## KSc(SeO3)2 (P63mc)
r2SCAN meta-GGA results
volume per atom: 15.9 Å^3/atom

## KMnO4 (Pnma)
r2SCAN meta-GGA results
volume per atom: 15.7 Å^3/atom
measured: volume 16.20 Å³/atom (diffraction)

## Hf6IrBi2 (P-62m)
r2SCAN meta-GGA results
volume per atom: 21.9 Å^3/atom

## C13H9Cu2IN4 (P21/m)
r²SCAN+rVV10 results
volume per atom: 10.6 Å^3/atom

## ordered Sr₀.₅Ca₀.₅YS₂ (P2/m)
r2SCAN meta-GGA results
volume per atom: 22.9 Å^3/atom

## Ga5 Zn1 (P4/mmm)
r2SCAN meta-GGA results
volume per atom: 17.2 Å^3/atom

## Cu1 O4 Y2 (Cmce)
r2SCAN meta-GGA results
volume per atom: 12.5 Å^3/atom

## CuAsSe (Pnma)
r2SCAN meta-GGA results
volume per atom: 21.4 Å^3/atom
measured: CuAsSe (Pbcn): volume 21.29 Å³/atom (diffraction)

## LiAgPuO4 (Imma)
r²SCAN+U results
volume per atom: 13.6 Å^3/atom

## thortveitite-type Mn₂P₂O₇
r²SCAN+U results
volume per atom: 11.5 Å^3/atom
measured: volume 11.45 Å³/atom (diffraction)

## Pt4 Sc3 Zn4 (Immm)
r2SCAN meta-GGA results
volume per atom: 17.3 Å^3/atom

## Co2 F8 Sb1 Sr1 (P-1)
r²SCAN+U results
volume per atom: 13.8 Å^3/atom

## Ir1 Sc6 Se2 (P-62m)
r2SCAN meta-GGA results
volume per atom: 20.1 Å^3/atom

## Nb2 Pd1 Rh9 (P4/mmm)
r2SCAN meta-GGA results
volume per atom: 14.3 Å^3/atom

## Mg3 Pt4 Zr1 (P4/mmm)
r2SCAN meta-GGA results
volume per atom: 16.1 Å^3/atom

## Fe1 K2 O8 P2 (P-3)
r²SCAN+U results
volume per atom: 14.9 Å^3/atom